Simulation summary

compound, space group, system, method, remark, result, expt.
Pd3Se4, C2/m, -, HSE06, -, V/N 19.5 Å³ per atom, -
CdMg5S5Se, P3m1, -, r2SCAN, -, V/N 23.6 Å³ per atom, -
monoclinic MgWO4, -, "+1% biaxial strain in (001), no Poisson relaxation", LDA, -, calculated band gap 3.35 eV, "unstrained MgWO4 (wolframite, monoclinic, P2/c): band gap = 4.06 eV"
CoNi5, P4/mmm, -, HSE06, doubtful: it includes the strain energy of another functional's geometry, ΔE_f -0.04 eV/atom, -
ordered Mg0.4Cd0.2Zn0.4Se, I-4m2, uniaxial strain ∥ [100]: +3.6%, r2SCAN, -, V/N 25.6 Å³ per atom, -
RuGe2, P4/mmm, at the lattice parameters of RuSi2, r2SCAN, -, calculated band gap 0.00 eV, -
Fe3Rh2PdNi6, Pmm2, -, HSE12s, doubtful: the cell isn't fully relaxed, V/N 13.1 Å³ per atom, -
stannite-type Cu2CdSnSe4, -, -, SOGGA, -, V/N 23.8 Å³ per atom, volume = 24.26 Å³/atom (diffraction)
ordered Mo0.5W0.5S1.75Te0.25, P3m1, "+1.6% strain along the [11-20] axis, no transverse cell relaxation", GFN1-xTB (tight binding), doubtful, directionally averaged hole effective mass (harmonic mean) 0.941 m_0, -
YbYO4, Cm, -, HSE06, 4f levels left out, calculated smallest valence-to-conduction band gap at the same k-point 6.041 eV; directionally averaged hole effective mass (harmonic mean) 1.835 m_0, -
SbSe2, C2/m, "(001) biaxial strain, ε = -2%", r²SCAN+D3(BJ), -, directionally averaged hole effective mass (harmonic mean) 0.298 m_0; elastic strain energy 6.059 meV atom⁻¹; mean in-plane stress σ_∥ (positive = tensile) -1.765 GPa, -
Ca3CoNb2O9, P-3m1, -, optB86b-vdW, -, DOS within ~0.4 eV of E_F 0.193 states/eV per atom; electron spin polarization in an energy window around E_F 78.67 %; largest local magnetic moment (spin contribution) 0.928 μ_B, -